Calculations on L12 AuCu3 (space group Pm-3m, #221) with WC yield a density of electronic states g(E) within roughly 0.2 eV on either side of the Fermi level of 0.280 states/eV per atom and a ⟨v_F⟩ of 8.273 10⁵ m/s.
Experimentally, ZnTe (zincblende, F-43m) has a formation enthalpy of -119.2 kJ/mol (298 K). With AM05, we obtain for ZnTe (space group P6422, #181) a heat of formation of -0.3 eV per atom.
With LDA, we obtain for YBaCuFeO5 (space group P4mm, #99) a magnetization M of 0.4 Bohr magnetons per atom.
With r2SCAN, we obtain for Sn3P2 (space group Pn-3m, #224) (constrained to the Zn3P2 lattice) a theoretical band-gap energy of 0.0 eV.
With PBE, we obtain for GeSiC2 (space group P3m1) (+1% biaxial strain in the (0001) plane) a volume of 12 A^3/atom.
Calculations on HfTaSSe3 (space group P3m1, #156) with rev-vdW-DF2 yield a volume of 23 A^3/atom.
Calculations on FeCo3PtNi3 (space group Pmm2, #25) with PBEsol yield a maximum first-shell bond length around cobalt of 2.579 Å.
When LaNbO4 (C2/c) is measured, the optical gap is 4.35 eV (from a fit that allows for excitons, at an unstated temperature, by diffuse reflectance, on a powder). With PBEsol, we obtain for LaNbO4 (space group P-4m2, #115) a theoretical band-gap energy of 1.4 eV.
With PBEsol, we obtain for ScInAlN3 (space group Imm2) (-1.5% uniaxial strain along [001]) an a of 3.104 Å, a b-axis lattice constant of 4.498 Å, a c of 9.163 Å, a volumetric mass density of 5.939 g cm⁻³, an average nearest-neighbor distance ⟨d_NN⟩ of 2.115 Å and a minimum first-shell distance around Sc of 2.133 Å.
With PBE, we obtain for BaSrTi2O6 (space group P4/mmm) an electron effective mass of 0.59 m0.
With PBEsol, we obtain for Cu2Co5Ni (space group P4/mmm) a volumetric mass density of 9.383 g cm⁻³, an average nearest-neighbor distance ⟨d_NN⟩ of 2.438 Å, an a of 2.442 Å, a c of 14.26 Å and a Cu-site bond length averaged over the 12 nearest neighbours of 2.494 Å.
With PBE+D3, we obtain for InBP2 (space group R3m, #160) (external pressure of 1.5 GPa) a volume of 18 A^3/atom.